First-principles data

crystal; symmetry; system; functional; remark; result; experiment
Ag3In; Fmmm; -; LDA; -; computed band gap 0.00 eV; -
ordered Sn1.5Ge1.5N4; R3; Ge(i)[0], 28-atom cell, from the pure elements; PBE+D3; doubtful: it includes the strain energy of another functional's geometry; formation energy 3.18 eV; -
chromium disilicide; I4/mmm; Cr(Si)[0], 27-atom cell; PBE; -; "mean outward NN displacement Δr around the defect 0.008 Å; largest displacement magnitude among host-lattice atoms 0.041 Å"; -
Mg3ZnO4; Cmmm; Au substituting for Zn, 1 in 4; PBEsol; -; substitutional energy 4.94 eV; -
nickeline (NiAs); P63/mmc; (11-20) surface, 3.6 Å film; PBEsol; -; work function φ 4.67 eV; -
beta-Si3N4; P63/m; -; PBE; doubtful: it includes the strain energy of another functional's geometry; formation enthalpy -1.10 eV/atom; formation enthalpy -828 kJ/mol (powder, 298.15 K, fluorine combustion calorimetry)
BrClCuLi; P3m1; -; r2SCAN; -; atomic volume 21.5 Å³ per atom; -
AsClGe3S2Sn; Pm; -; LDA; -; formation enthalpy -0.30 eV/atom; -
Ge5Si2C; P3m1; (11-20) surface, 7.5 Å film; LDA; doubtful: it includes the strain energy of another functional's geometry; γ_surf 0.72 J m-2; -
Mg3MnTe4; P-4m2; -; r²SCANh; -; "computed widest band gap in the vicinity of the Fermi level 3.432 eV; computed energy gap between occupied and unoccupied states 3.432 eV; largest atomic spin magnetic moment 4.405 Bohr magnetons"; -
diamond cubic silicon; Fd-3m; -; PBEsol; -; atomic volume 20.1 Å³ per atom; volume 20.02 Å³/atom (diffraction)
TaWS4; Cm; sheet, 4 layers; r²SCAN+D3(BJ)-ATM; -; work function φ 6.02 eV; -
CdPt3 (111); Pm-3m; 6.9 Å film; PBEsol; -; DOS near E_F (about ±0.2 eV) 0.995 states/eV per atom; -
In2AsSb; Cm; (010) surface, 5.7 Å film; PBE; -; DOS near E_F (about ±0.2 eV) 0.310 states/eV per atom; -
ordered Ge0.5Si0.5O2; C2221; -; PBE; -; "computed widest band gap in the vicinity of the Fermi level 4.482 eV; computed energy gap between occupied and unoccupied states 4.482 eV"; -
CoPtSi2; Pmn21; -; PBEsol; -; "unit-cell parameter a 3.421 Å; unit cell dimension b 5.246 Å; unit-cell parameter c 5.872 Å"; -
rock-salt zirconium mononitride; -; -; RPBE; -; DOS near E_F (about ±0.4 eV) 0.313 states/eV per atom; -
BiCoTi; F-43m; -; SevenNet-l3i5 (machine-learned potential); -; atomic volume 18.4 Å³ per atom; -
ordered RuGe0.5Si0.5 (100); P21; 14.4 Å film; PBE; -; γ_surf 1.76 J m-2; -
MgGeN2; R3m; (11-20) surface, 9.6 Å film; r2SCAN; -; computed direct band gap 1.065 eV; MgGeN2 (Pna21): band gap 4.28 eV (film, optical transmittance)
CrO5Pb2; C2/m; H(i)[0], 32-atom cell; r2SCAN; -; net magnetic moment of the simulation cell (spin only) 1 Bohr magnetons; -
ordered WS1.5Se0.5; Pmn21; V(S)[0] (site 2 of 3), 24-atom cell; vdW-DF; -; "computed widest band gap in the vicinity of the Fermi level 0.311 eV; computed energy gap between occupied and unoccupied states 0.311 eV"; -
CNTi2; Pmmn; -; PBEsol; -; "unit-cell parameter a 3.002 Å; unit cell dimension b 4.245 Å; unit-cell parameter c 6.018 Å; calculated density 5.274 g/cm3; mean nearest-neighbour distance 2.113 Å; closest atom–atom distance 2.103 Å"; -
titanium monosilicide; -; (100) slab, about 11 Å thick, with Zr for the outermost Ti; PBEsol; doubtful; DOS near E_F (about ±0.2 eV) 0.591 states/eV per atom; -